Computed values

Formula  Symmetry  Case  Theory  Calculated smallest direct gap [eV]  experiment
Ag<sub>2</sub>TiSe<sub>3</sub>  Cmc2<sub>1</sub>, no. 36  -  TASK  0.766  -
Sr4Hf4O11  Amm2  -  TPSS  0.920  -
B-tantalum(V) oxide  -  ε = +2.25% along [100], all other strain components zero  LDA  3.052  unstrained Ta2O5 (Amm2): band gap 4.0 eV (powder, diffuse reflectance)
gallium(II) iodide  Cm, no. 8  -  r2SCAN  2.747  -
C6Al2Cl10N2S4  P-1  -1% uniaxial strain along [001]  r²SCAN+D4  0.898  -
Na<sub>2</sub>PdS<sub>2</sub>  Cmc2<sub>1</sub>, no. 36  -  DD-RSH-CAM  3.087  -
InGa<sub>2</sub>TeSe<sub>2</sub>  -  2D sheet, uniaxial ΔL/L<sub>0</sub> = +2% along the in-plane direction orthogonal to a shortest lattice vector  LDA  1.052  -
Pb4SnSe3Te2  I4mm  +2% biaxial strain in the (001) plane, other dimensions held  sX-LDA  0.630  -